Computed values

| Compound | Space group | Case | Functional | Result | observed |
|---|---|---|---|---|---|
| ThO2 | Fm-3m | +3.6% shear strain between [001] and [110] | PET-MAD-S 1.6 (machine-learned potential) | E_strain 3.424 meV per atom; shear stress σs 2.005 GPa | - |
| AgAlTe2 | I-42d | +0.8% biaxial strain in the (001) plane | rev-vdW-DF2 | mean atomic volume 31.4 Å3/atom | unstrained AgAlTe2 (I-42d): volume 29.31 Å³/atom (diffraction) |
| In₄Se₃S | R3m, #160 | P = 1 GPa | r2SCAN+D3(BJ) | effective mass of electrons 0.10 m_0 | - |
| PtNi | R3̄m, #166 | - | r²SCAN | average DOS within approximately ±0.2 eV of the Fermi level 0.635 states/eV per atom; mean Fermi velocity ⟨vF⟩ 5.427 10⁵ m/s; spin polarization near the Fermi level -44.10 %; largest single-site spin moment (m_max) 0.974 μB | Ni0.5Pt0.5 (alloy, Fm-3m): ordered moment 0.28 μB (for Ni, magnetic diffuse neutron scattering) |